Computed values

AuCu₂Zn in P4/mmm
functional: PBEsol
remark: without LO-TO splitting
highest-frequency Γ mode without LO–TO splitting: 213 cm^-1

Na2InYIBr5 in P1, on the lattice of Na2InSbIBr5
functional: HSE06
calculated direct gap Eg,dir: 4.037 eV

LaV₂Si₂C in P4/mmm
functional: OFR2
formation energy: -0.68 eV atom⁻¹

Sc₂S₂Te in Immm, +3% (100) biaxial strain
functional: PBEsol
mean atomic volume: 25.1 Å³/atom

Mg₂Cu₃Bi in R3̄m
functional: LDA (VWN)
N(E) within ~0.2 eV of EF: 0.378 states/eV per atom

PbZnSe₂ in P6₃mc
functional: PET-OMAD-S (machine-learned potential)
remark: without LO-TO splitting
highest-frequency Γ mode without LO–TO splitting: 206 cm^-1

Mo₆B₃C in Amm2
functional: r2SCAN
remark: doubtful: two programs disagree under PBEsol
shortest C nearest-neighbour distance: 1.985 Å

HfO₂ (hafnia) in Pca2₁, under uniaxial strain of +1% in the [100] direction
functional: r2SCAN
mean atomic volume: 11.2 Å³/atom
experiment: unstrained HfO2 (P21/c): volume 11.53 Å³/atom (diffraction)

BeHg3SeTe3 in R3m
functional: PBEsol
lowest optical phonon frequency at Γ (imaginary shown as negative): 17.50 cm^-1

TlMgBiBr₆ in P312
functional: PBEsol
mean atomic volume: 34.5 Å³/atom

ordered PbS₀.₄Se₀.₆ in R3m
functional: TM
formation energy: -0.33 eV atom⁻¹

CaLaIr₂ in Fm3̄m
functional: PBEsol
remark: without LO-TO splitting
highest-frequency Γ mode without LO–TO splitting: 220 cm^-1

Cs₂Be₂PAs in P6̄m2
functional: r2SCAN
direction-averaged hole mass mh (harmonic mean): 0.374 m₀

Tl₂PbI₃Cl in Cm
functional: r2SCAN
remark: doubtful
direction-averaged hole mass mh (harmonic mean): 1.204 m₀

Ba2GaNbO6 in Fm-3m, +3% biaxial strain in the (111) plane
functional: r2SCAN
remark: without LO-TO splitting
highest-frequency Γ mode without LO–TO splitting: 720 cm^-1

BeZnSe₂ in Pmc2₁
functional: r2SCAN+D3(BJ)
remark: doubtful: it includes the strain energy of another functional's geometry
energy relative to the Pmn21 phase: 3.39 meV per atom

RbClF₂ in R3̄m
functional: MS1
remark: doubtful
direction-averaged hole mass mh (harmonic mean): 4.333 m₀

MgCd₃S₂Se₂ in R3m
functional: r2SCAN
remark: without LO-TO splitting
highest-frequency Γ mode without LO–TO splitting: 306 cm^-1

stannite Ag2CdGeSe4 in I-42m
functional: r2SCAN
mean atomic volume: 26.4 Å³/atom

KCdSbI₅Br in P1
functional: PBEsol+D3(BJ)
remark: doubtful
direction-averaged hole mass mh (harmonic mean): 1.806 m₀

SrLaAuSTe₂ in Cmcm, -0.8% (001) biaxial strain
functional: HSE06
calculated direct gap Eg,dir: 1.472 eV

Al₃GaN₂As₂ in Cmm2
functional: HSE06
formation energy: -0.53 eV atom⁻¹

CaZn₃In in I4mm
functional: r2SCAN
remark: without LO-TO splitting
highest-frequency Γ mode without LO–TO splitting: 182 cm^-1

MAX-phase V₂CGe
functional: PET-OMat-S (machine-learned potential)
mean atomic volume: 11.9 Å³/atom